| formula | space group | case | theory | remark | result | expt. |
|---|---|---|---|---|---|---|
| HfZr2N3 | Immm | +2% biaxial strain in the (100) plane, other dimensions held | PBEsol | - | calculated band gap 0.00 eV | - |
| CGeSiSn | P3m1 | (0001) plane strained biaxially by -3% | PBEsol | - | lattice constant a 3.594 Å; unit-cell edge length c 6.237 Å; density 5.509 g/cm^3; mean distance to the closest neighbouring atom 2.072 Å; minimum first-shell coordination distance d_min of Sn 2.204 Å; maximum first-shell bond length around tin 2.204 Å | - |
| LuAP | Cm | - | PBE | - | average volume per atom 12.3 Å^3/atom | - |
| Pd4AuAgSn4 | Pm | - | r2SCAN | - | average volume per atom 19.5 Å^3/atom | - |
| Mg5HgSe2Te4 | P3m1 | - | PBE | - | average electron effective mass 0.11 m_0 | - |
| bismuth sulfobromide | - | two-dimensional crystal | HSE06 | - | IP 7.30 eV | - |
| WMoO6 | Imma | +1% uniaxial strain along [010] | r2SCAN | doubtful | E_strain 1.933 meV per atom | - |
| SnO | - | sheet | PBEsol | doubtful: it relaxed to a cell whose proportions differ from the given one's by over 8% | E_vac − E_CBM 3.03 eV | - |
| Ag2H6Li | P321 | (10-10) plane strained biaxially by -3% | PBEsol | - | unit-cell edge length c 4.192 Å; density 4.938 g/cm^3; mean distance to the closest neighbouring atom 1.812 Å; minimum first-shell coordination distance d_min of H 1.785 Å; maximum first-shell bond length around hydrogen 1.976 Å; lattice strain Δd/d_0 of the (10-10) planes 2.190 % | - |
| MoSi6W2 | C222 | uniaxial [001] strain of -1% | MACE-MPA-0 (machine-learned potential) | without LO-TO splitting | ω_max(Γ) 445 cm^-1 | - |
| Hg5MnSe2Te4 | Cm | - | PBE | - | ΔE_f -0.18 eV/atom | - |
| GaB3N2Sb2 | P3m1 | - | PBEsol | - | density 5.796 g/cm^3; mean distance to the closest neighbouring atom 1.925 Å; lattice constant a 3.347 Å; unit-cell edge length c 11.03 Å; average Sb-site bond length (4 nearest neighbors) 2.191 Å | - |
| BiSbTe3 | - | two-dimensional crystal | PBEsol | doubtful | reciprocal of the direction-averaged inverse hole effective mass 0.479 m_0 | - |
| GeO4Sn | P21/c | (001) plane strained biaxially by +1% | PBE | - | average electron effective mass 0.17 m_0 | - |
| Ga3PAs2 | Cc | +0.75% biaxial strain in the (010) plane | PBEsol | - | calculated E_g (direct) 0.749 eV | - |
| O6TeW | Pmmn | - | LAK | - | calculated band gap 0.00 eV | - |
| AlMgO4Sc | R3m | (0001) plane strained biaxially by +1.5% | MACE-MPA-0 (machine-learned potential) | - | average volume per atom 11.3 Å^3/atom | - |
| silver plumbite | C2/c | (001) plane strained biaxially by -1.5% | PBE | doubtful | reciprocal of the direction-averaged inverse hole effective mass 1.028 m_0 | - |
| elpasolite (dipotassium sodium hexafluoroaluminate) | - | (110) plane strained biaxially by +3% | r2SCAN | - | calculated band gap 7.79 eV | - |
| tetragonal perovskite lead titanate | - | (001) plane strained biaxially by +0.5% | PET-MAD-S 1.6 (machine-learned potential) | doubtful: it relaxed to a cell whose proportions differ from the given one's by over 8% | average volume per atom 13.0 Å^3/atom | unstrained PbTiO3 (P4mm): volume 12.68 Å³/atom (298 K, diffraction) |
| F6Mg2NaRb | P4/mmm | - | PBE0@PBE | - | calculated E_g (direct) 9.975 eV | - |
| indium fluoride | Pnma | at the lattice parameters of BiF3 | PBEsol | - | average electron effective mass 0.43 m_0 | - |
| SnSi6C4Ge3 | R3m | - | PBE | - | ΔE_f 0.18 eV/atom | - |
| CaO6PbTi2 | Pmm2 | - | mBJ | - | calculated E_g (direct) 3.318 eV | - |
| W5Mo3 | R32 | - | PBEsol | - | lattice constant a 7.102 Å; unit-cell edge length c 8.695 Å; density 15.83 g/cm^3; mean distance to the closest neighbouring atom 2.584 Å | - |
| NbO6Pb2Sc | Pmm2 | (010) plane strained biaxially by -1% | MACE-MPA-0 (machine-learned potential) | - | E_strain 1.659 meV per atom; ⟨σ_∥⟩ (tension positive) -1.879 GPa | - |
| hexagonal tungsten carbide | P-6m2 | - | PBEsol | - | N(E) within ~0.2 eV of E_F 0.145 states/eV per atom; arithmetic mean of the Voigt and Reuss shear moduli 295.3 GPa; E_Hill 714.4 GPa; stiffness matrix element C11 736.1 GPa; stiffness matrix element C12 244.7 GPa; stiffness matrix element C13 190.0 GPa | shear modulus 262 GPa (298 K), Young's modulus 669 GPa (297 K), C11 720 GPa (single crystal, ultrasonic pulse-echo), C12 254 GPa (single crystal), C13 267 GPa (single crystal) |
| cubic perovskite barium stannate | - | (110) plane strained biaxially by +1.2% | PET-OMAD-S (machine-learned potential) | - | E_strain 3.659 meV per atom; ⟨σ_∥⟩ (tension positive) 3.407 GPa | - |
| MgO4Zn3 | Amm2 | - | GW (G0W0 from PBEsol) | - | calculated E_g (direct) 2.498 eV | MgO4Zn3 (alloy, P63mc): band gap 3.83 eV (film, optical absorption) |
| Mn2O6SnTi | R3 | - | SevenNet-0 (machine-learned potential) | - | bulk modulus 139 GPa | - |
| wurtzite MgTe | P63mc | -2% biaxial strain in the (11-20) plane | PET-MAD-S 1.6 (machine-learned potential) | - | E_strain 4.203 meV per atom; ⟨σ_∥⟩ (tension positive) -0.967 GPa | - |
| GeSi3W2 | Amm2 | (100) plane strained biaxially by -3% | PBE | - | average volume per atom 13.4 Å^3/atom | - |